First-principles data

monoclinic NbW4Mo [C2/m, monoclinic], ε_[010] = +3%, uniaxial by GGA-PBEsol (remark: without LO-TO splitting) → top optical phonon 270 cm-1
monoclinic Ca6S5Se [C2/m, monoclinic] by GGA-PBEsol (remark: without LO-TO splitting) → top optical phonon 274 cm-1
NiAs-type NbS, ε_biax = -3% in the (10-10) plane by HISS (remark: without LO-TO splitting) → top optical phonon 425 cm-1
tetragonal SrCr2C2 [I4/mmm, tetragonal] by MACE-MPA-0 (machine-learned potential) (remark: without LO-TO splitting) → top optical phonon 506 cm-1
SrAuZnSi2 [I-4m2] by GGA-PBEsol (remark: without LO-TO splitting) → top optical phonon 407 cm-1
L12 Ni3Ge, ε_biax = -1.5% in the (111) plane by LDA (remark: without LO-TO splitting) → top optical phonon 338 cm-1
cubic RbYRuH6 [F-43m, cubic] by HSE (remark: without LO-TO splitting) → top optical phonon 1792 cm-1
monoclinic Cu2Al2SeS3 [C2, monoclinic], ε_[010] = +2%, uniaxial by r²SCAN (remark: without LO-TO splitting) → top optical phonon 432 cm-1
TiGe3C4 [R3m] by GGA-PBEsol (remark: without LO-TO splitting) → top optical phonon 754 cm-1
hexagonal LuAuO2 [P6_3/mmc, hexagonal] by SevenNet-l3i5 (machine-learned potential) (remark: without LO-TO splitting) → top optical phonon 618 cm-1
rhombohedral ZrOHI [R-3m, rhombohedral] by PET-OMAD-S+D3(BJ) (machine-learned potential) (remark: without LO-TO splitting) → top optical phonon 1286 cm-1
LiVF6 [Fm-3m] by r²SCAN (remark: without LO-TO splitting) → top optical phonon 695 cm-1
tetragonal Au5Cu [P4/mmm, tetragonal] by HSE (remark: without LO-TO splitting) → top optical phonon 183 cm-1
rhombohedral LiLaNBr [R3m, rhombohedral] by PET-OMAD-S+D3(BJ) (machine-learned potential) (remark: without LO-TO splitting) → top optical phonon 592 cm-1
orthorhombic Mn2InC2 [Cmmm, orthorhombic] by GGA-PBEsol (remark: not the ground state; without LO-TO splitting) → top optical phonon 908 cm-1
1T-HfS2, at a pressure of 8 GPa by LDA (remark: without LO-TO splitting) → top optical phonon 374 cm-1; vs lab value: HfS2 (P-3m1) at ambient pressure: highest zone-centre phonon 338 cm⁻¹ (Raman at room temperature)
monoclinic Ta2Nb2Pt [Cm, monoclinic], ε_[010] = +3.6%, uniaxial by SevenNet-l3i5 (machine-learned potential) (remark: without LO-TO splitting) → top optical phonon 177 cm-1
orthorhombic CaPtPb2O6 [Cmmm, orthorhombic], ε_[100] = +3%, uniaxial by HSE (remark: without LO-TO splitting) → top optical phonon 648 cm-1
cubic MgZr3C [Pm-3m, cubic] by HSE (remark: without LO-TO splitting) → top optical phonon 582 cm-1
monoclinic RbK2TlBr4 [P2/m, monoclinic], constrained to the RbK2TlCl4 lattice by HSE (remark: without LO-TO splitting) → top optical phonon 154 cm-1
CsCl-type NiMn, ε_[110] = +0.8%, uniaxial by GGA-PBEsol (remark: without LO-TO splitting) → top optical phonon 260 cm-1
Ag2Ga2S3Se [C2] by GAM (remark: without LO-TO splitting) → top optical phonon 319 cm-1
orthorhombic Cu2Si [Immm, orthorhombic] by PET-OMAD-S (machine-learned potential) (remark: without LO-TO splitting) → top optical phonon 293 cm-1
hexagonal Mo3Co2Ni [P-6m2, hexagonal] by HSE (remark: doubtful; without LO-TO splitting) → top optical phonon 269 cm-1